{"formula": "η-carbide-type Ti4Ni2O", "xc": "vdW-DF-cx", "unit-cell parameter a [Å]": 11.202, "experimental value": "a = 11.328 Å (X-ray and neutron powder diffraction)"}
{"formula": "CsTmZnTe3", "sg": "Cmcm", "xc": "HSE06+D3", "mean atomic volume [A^3/atom]": 33, "experimental value": "volume = 34.86 Å³/atom (153 K, diffraction)"}
{"formula": "rubidium copper zirconium sulfide RbCuZrS3", "sg": "Cmcm", "case": "on the r2SCAN structure", "xc": "r2SCAN with spin-orbit coupling", "calculated Eg [eV]": 0.8, "experimental value": "band gap = 1.44 eV (diffuse reflectance)"}
{"formula": "barium gallium tin selenide Ba4Ga4SnSe12", "sg": "P-421c", "xc": "r2SCAN+rVV10", "ΔEf [eV per atom]": -1.4}